First-principles data

r2SCAN predicts that ScMn₂C₂ [Fddd, No. 70] has a formation energy per atom of -0.25 eV atom⁻¹.
r2SCAN+rVV10 predicts that In₂U₃Se₆ [C2/m, No. 12] has a formation energy per atom of -1.21 eV atom⁻¹.
r2SCAN+rVV10 gives La₆PtP₂S₃ [C2/m, No. 12] a formation energy per atom of -2.04 eV atom⁻¹.
r2SCAN+rVV10 gives TlIn5Br6 [C2/m] a formation energy per atom of -0.71 eV atom⁻¹.
r2SCAN gives Ba₄Cu [Pm-3m, No. 221] a formation energy per atom of 0.04 eV atom⁻¹.
r2SCAN+rVV10 gives Ba₃Sb₄ [Fdd2, No. 43] a formation energy per atom of -1.10 eV atom⁻¹.
Experiment gives SrMg2 (P63/mmc) a formation enthalpy of -21.4 kJ/mol. r2SCAN predicts that C14 SrMg2 [P63/mmc] has a formation energy per atom of -0.11 eV atom⁻¹.
r2SCAN gives HgP₂ [P2₁/c, No. 14] a formation energy per atom of 0.01 eV atom⁻¹.